Calculated properties

In₅SnSb₂AsTe (P1, no. 1); PBEsol; theoretical energy band gap 0.00 eV
tin zinc oxide (SnZnO₂) (P2₁/m, no. 11), at 5 GPa; r²SCAN+rVV10; theoretical energy band gap 0.63 eV
K2NiF4-type Sr₂SnO₄ (I4/mmm, no. 139), -1% uniaxial strain along [110]; PBEsol; theoretical energy band gap 2.92 eV [lab value: unstrained Sr2SnO4 (Cmce): optical gap = 4.6 eV (roughly, at an unstated temperature, by optical absorption)]
TiSn2NbSe8 (P3m1), on the lattice of TiSn2NbS8; LDA; theoretical energy band gap 0.00 eV
titanium molybdenum selenide (TiMoSe₄) (Cmm2, no. 35); PBEsol+DMFT; theoretical energy band gap 0.00 eV
gold indium tin telluride (AuInSnTe₄) (I4̄, no. 82); LDA; theoretical energy band gap 0.17 eV
intermetallic Fe₅Pt₄Ni (Pmmm, no. 47), +2.4% biaxial strain in the (001) plane; r2SCAN; theoretical energy band gap 0.00 eV
hafnium manganese gallium carbide (HfMnGaC) (P6̄m2, no. 187), no spin; r2SCAN; theoretical energy band gap 0.00 eV
zinc manganese tin oxide (ZnMn₂SnO₆) (R3, no. 146), spins alternating (0001) planes; evGW0@r²SCAN; theoretical energy band gap 2.47 eV
Al₂B₃As₃Sb₂ (Imm2, no. 44), +3% uniaxial strain along [010], other dimensions held; HSE06; theoretical energy band gap 0.00 eV
low-temperature monoclinic BaBiO3 (P21/c), +3% biaxial strain in the (001) plane; HSE06; theoretical energy band gap 0.60 eV
InSiP (R3m, no. 160); HSE06; theoretical energy band gap 1.53 eV
Sn2TaSe4Te2 (P3m1); r²SCAN+rVV10; theoretical energy band gap 0.00 eV
tetragonal Cr₂B, +2% biaxial strain in the (001) plane; HSE06; theoretical energy band gap 0.00 eV [lab value: unstrained Cr2B (tetragonal, I4/mcm): band gap = 0 eV (metallic, no gap)]
SiP₂O₆F₂ (P3̄, no. 147), +1.5% biaxial strain in the (0001) plane, other dimensions held; LDA; theoretical energy band gap 6.52 eV
antifluorite Mg₂C, -1% uniaxial strain along [111]; SCAN+rVV10; theoretical energy band gap 0.99 eV